Within DFT-PBEsol, rhombohedral CdGaSbTe [R3m] is found to have an E_form of -0.21 eV atom⁻¹.
monoclinic Pb₂CdO₂ICl [Cm] was studied in optPBE-vdW, where its effective mass of electrons equals 0.59 m₀.
Within rev-vdW-DF2, tetragonal Nb₂Pt [P4/nmm] is found to have a V/N of 17.3 A^3/atom.
Within r2SCAN+D4, Ag4C2SO5 [Pm] is found to have a harmonic average of the effective mass of holes over crystal directions of 1.011 m₀.
BaSrAg2Sb2 [P-3m1] was studied in CAM-B3LYP, where its computed electronic band gap equals 2.75 eV.
Within vdW-DF3-opt1, orthorhombic AgSn [Pmma] is found to have a computed electronic band gap of 0.00 eV.
Within DFT-PBEsol, tetragonal YAu₂Si₂ [I4/mmm] (on the lattice of YFe2Si2) is found to have a computed electronic band gap of 0.00 eV.
orthorhombic VAg₃Au [Cmcm] was studied in DFT-r2SCAN (remark: not the ground state; doubtful), where its E_form equals 0.18 eV atom⁻¹.
Within DFT (LDA), trigonal CsLiTiF₆ [P312] is found to have a V/N of 15.8 A^3/atom. As measured, CsLiTiF6 (Pbcn) has a volume of 15.73 Å³/atom (295 K, diffraction).
trigonal Pd₂In₃ [P3̄m1] (+2% uniaxial strain along [11-20], other dimensions held) was studied in DFT-PBEsol, where its density of states within about 0.2 eV of the Fermi energy equals 0.306 states/eV per atom, its energy difference ΔE with respect to the unstrained lattice equals 3.506 meV/atom and its σ (uniaxial, tension positive) equals 2.747 GPa.
Within r2SCAN+D3(BJ), C6Br4O6Ru2 [C2/m] (at 0.5 GPa) (remark: without LO-TO splitting) is found to have a highest-frequency Γ mode without LO–TO splitting of 2179 1/cm.
Y3ZnNiCuAl3 [P-6] was studied in DFT-HSE06, where its computed electronic band gap equals 0.00 eV.
Within HISS, cubic Mn₃Ni [Pm3̄m] (remark: doubtful) is found to have a computed electronic band gap of 0.00 eV.
Within SG4, tetragonal PbAl₂S₄ [I422] is found to have a compression modulus of 44 GPa.
monoclinic Sn₆S₂Se₃Te [C2/m] was studied in PET-OMat-S (machine-learned potential), where its compression modulus equals 32 GPa.
Within MACE-MPA-0 (machine-learned potential), WIr2Cu [I4/mmm] is found to have a compression modulus of 307 GPa.
Within DFT (LDA), rhombohedral As₄Te₃ [R3̄m] (at 1.5 GPa) is found to have a computed electronic band gap of 0.00 eV.
tetragonal MoRu₃Cu₂ [P4/mmm] (on the lattice of MoPt3Cu2) was studied in DFT-r2SCAN, where its density of states within about 0.2 eV of the Fermi energy equals 1.428 states/eV per atom, its direction-averaged Drude plasma frequency equals 5.892 eV, its bare in-plane plasma frequency ω_p,ab equals 6.579 eV, its Drude plasma frequency for light polarized along c equals 4.193 eV, its mean ρ_0 × λ over crystal directions equals 5.786 10⁻¹⁶ Ω m² and its basal-plane ρλ equals 4.716 10⁻¹⁶ Ω m².
Within DFT-HSE06, tetragonal ZnSnP₂ [P4̄m2] is found to have a computed smallest direct gap of 1.406 eV. Measurements on ZnSnP2 (chalcopyrite, I-42d) find a band gap of 1.66 eV (at Γ).
BaVNiP2 [I-4m2] (+1.6% biaxial strain in the (110) plane, other dimensions held) was studied in DFT-PBEsol, where its wavenumber of the lowest-lying optical phonon at the Brillouin zone centre (negative if imaginary) equals 78.49 1/cm.
Within DFT-PBEsol, orthorhombic ZnBe₄S₂Se₃ [Imm2] is found to have a compression modulus of 83 GPa.
Within DFT-PBEsol, NbP4 [C2/c] (on the lattice of MoP4) is found to have a computed electronic band gap of 0.00 eV.
tetragonal SiPtO₄ [I4₁md] was studied in DFT-PBEsol, where its E_form equals -1.62 eV atom⁻¹.
orthorhombic TaWCoRu₅ [Immm] was studied in DFT-HSE06, where its V/N equals 13.7 A^3/atom.
Within r2SCAN+D3(BJ), trigonal TaNbSSe₃ [P3m1] is found to have an E_form of -1.04 eV atom⁻¹.
Within DFT (LDA), trigonal Ga₂TeS [P3̄m1] (+6.75% shear strain between [1-100] and [0001]) is found to have an energy difference ΔE with respect to the unstrained lattice of 2.608 meV/atom and a shear stress of 0.084 GPa.
orthorhombic ScAgHfS₄ [Imma] was studied in TASK, where its effective mass of electrons equals 0.37 m₀.
AgBGeO4 [I-4] was studied in DFT-PBEsol, where its c33 equals 119.4 GPa, its c44 equals 45.26 GPa, its Poisson's ratio (Voigt–Reuss–Hill average) equals 0.330, its polycrystalline P-wave velocity equals 5.422 km s⁻¹, its v_t (polycrystal) equals 2.732 km s⁻¹ and its Debye temperature Θ_D from the average sound velocity equals 403.7 K.
Ba2PtAl2 [R-3m] was studied in MACE-MPA-0 (machine-learned potential), where its compression modulus equals 14 GPa.
Within PET-OMAD-S (machine-learned potential), orthorhombic Ga₄N₃As [Pmm2] (remark: without LO-TO splitting) is found to have a highest-frequency Γ mode without LO–TO splitting of 598 1/cm.
Within DFT-PBEsol, orthorhombic CsAuZnTe₂ [Cmme] is found to have a harmonic average of the effective mass of holes over crystal directions of 0.489 m₀, a Voigt–Reuss–Hill shear modulus of 4.96 GPa, a Young's modulus E in the Hill approximation of 13.69 GPa, a Poisson's ratio (Voigt–Reuss–Hill average) of 0.380 and a polycrystalline P-wave velocity of 1.990 km s⁻¹.
Within LC-ωPBE, tetragonal LuSb₂O₄Cl [P4/mmm] is found to have a computed electronic band gap of 6.40 eV.